{"formula": "27R-SiC", "sg": "R3m", "case": "-1% biaxial strain in the (0001) plane", "xc": "Vashishta (force field)", "cell volume per atom [Å³ per atom]": 10.2, "measured": "unstrained SiC (27-layer polytype, R3m): volume 10.34 Å³/atom (diffraction)"}
{"formula": "MnO3Sr", "sg": "P6_3/mmc, no. 194", "case": "AFM, alternating (0001) planes", "xc": "PBE", "cell volume per atom [Å³ per atom]": 12.5}